In the lab, NaMnO2 (C2/m) at ambient pressure shows a volume of 10.70 Å³/atom (diffraction). Calculations on sodium manganese oxide (NaMnO$_{2}$) [P$\bar{1}$, triclinic] (under 4.5 GPa pressure) with GGA-PBE yield an atomic volume of 10.7 A^3/atom. Experimentally, ZrC (Fm-3m) has a volume of 12.98 Å³/atom (298 K, diffraction). With GGA-PBE, we obtain for rock-salt ZrC [Fm-3m] an atomic volume of 13.1 A^3/atom. Calculations on rubidium cadmium iodide (RbCdI$_{3}$) [P6$_{3}$mc, hexagonal] with GGA-PBEsol yield an atomic volume of 40.6 A^3/atom. With SevenNet-l3i5 (machine-learned potential), we obtain for anti-Ruddlesden-Popper Sr$_{4}$Sb$_{2}$O an atomic volume of 31.1 A^3/atom. With PBE+U, we obtain for molybdenum chromium thallium oxide (Mo$_{4}$Cr$_{2}$TlO$_{17}$) [P$\bar{3}$m1, trigonal] an atomic volume of 15.7 A^3/atom. With PBE+U, we obtain for calcium lutetium nickel oxide (Ca$_{3}$LuNiO$_{6}$) [R$\bar{3}$c, rhombohedral] an atomic volume of 12.4 A^3/atom. Calculations on niobium tungsten molybdenum telluride (NbW$_{2}$MoTe$_{8}$) [Pmm2, orthorhombic] with rev-vdW-DF2 yield an atomic volume of 25.9 A^3/atom. Calculations on lithium bismuth vanadium oxide (LiBiV$_{2}$O$_{7}$) [C2, monoclinic] (-0.8% axial strain in the [001] direction) with GGA-PBEsol yield an atomic volume of 13.7 A^3/atom.